Calculated properties

NaLiSb2F12 in R-3m, no. 166 (+0.8% (10-10) biaxial strain) was studied in PET-OMat-S (machine-learned potential), where its mean atomic volume equals 17.4 Å³/atom.
Within MACE-MPA-0 (machine-learned potential), Fe2CoNi in P3m1, no. 156 is found to have a mean atomic volume of 11.6 Å³/atom.
TiRuO3 in R3c, no. 161 was studied in MACE-MPA-0 (machine-learned potential), where its mean atomic volume equals 10.4 Å³/atom.
Within r2SCAN+rVV10, SnGeS2Se2 in P2/m, no. 10 is found to have a mean atomic volume of 23.2 Å³/atom.
Within GGA-PBE, CuPt-ordered Ga2PAs in R3m is found to have a mean atomic volume of 22.6 Å³/atom.
Within GGA-PBE, LiCaAlF6 in P-31c, no. 163 is found to have a mean atomic volume of 12.1 Å³/atom. Experiment gives it a volume of 11.63 Å³/atom (diffraction).
alpha-Fe2O3 ((10-10)-layered antiferromagnetic order) was studied in r²SCAN, where its mean atomic volume equals 10.0 Å³/atom. As measured, Fe2O3 (R-3c) has a volume of 10.04 Å³/atom (diffraction).
Ca2SSe in P-6m2 was studied in r²SCAN, where its mean atomic volume equals 30.2 Å³/atom.
Within PET-OMat-S (machine-learned potential), Pb2CuS3 in P-6, no. 174 is found to have a mean atomic volume of 29.1 Å³/atom.
Within non-SCC DFTB (tight binding), SiC in P63/mmc is found to have a mean atomic volume of 11.5 Å³/atom. As measured, SiC (R3m) has a volume of 10.36 Å³/atom (diffraction).
InP was studied in PET-OMat-S (machine-learned potential), where its mean atomic volume equals 26.5 Å³/atom. Experiment gives it a volume of 25.03 Å³/atom (diffraction).
sulphotsumoite (Bi3Te2S) (-2.4% (0001) biaxial strain) was studied in PET-MAD-S 1.6+D3(BJ) (machine-learned potential), where its mean atomic volume equals 31.8 Å³/atom.
Ti2InN in P63/mmc, no. 194 (-1.5% [11-20] uniaxial strain) was studied in GGA-PBEsol, where its mean atomic volume equals 13.9 Å³/atom.
Within PET-OMat-S (machine-learned potential), InGa2AlSb4 in Cm (at 6 GPa) is found to have a mean atomic volume of 28.4 Å³/atom.
Mg3CdZn4O8 in Pm, no. 6 was studied in MACE-MPA-0 (machine-learned potential), where its mean atomic volume equals 12.8 Å³/atom.
Sr2BiNbO6 in Pmm2, no. 25 (pressure: 8 GPa) was studied in SevenNet-0 (machine-learned potential), where its mean atomic volume equals 15.5 Å³/atom.
CSi2 in I-4m2, no. 119 was studied in MACE-MPA-0 (machine-learned potential), where its mean atomic volume equals 13.0 Å³/atom.
Within MACE-MPA-0 (machine-learned potential), SrCaHf2O6 in P4/mmm, no. 123 (pressure: 6 GPa) is found to have a mean atomic volume of 13.5 Å³/atom.
BaAlSiH in P3m1, no. 156 (+2% (10-10) biaxial strain) was studied in GGA-PBE, where its mean atomic volume equals 21.7 Å³/atom.
Hg2ZnS2Se in P3m1 (-3% uniaxial strain along [1-100]) was studied in GGA-PBE, where its mean atomic volume equals 25.5 Å³/atom.
SrAl4 in I4/mmm, no. 139 (+1.5% [001] uniaxial strain) was studied in GGA-PBE, where its mean atomic volume equals 22.5 Å³/atom.
K2AgLuCl6 in Fm-3m, no. 225 (pressure: 1 GPa) was studied in PET-OMat-S (machine-learned potential), where its mean atomic volume equals 28.7 Å³/atom.
Within PET-MAD-S 1.6 (machine-learned potential), Cu2ZnHfSe4 in I-42m is found to have a mean atomic volume of 22.8 Å³/atom.
CsTlF3 in Fm-3m, no. 225 (-2% (001) biaxial strain) was studied in LDA, where its mean atomic volume equals 19.7 Å³/atom.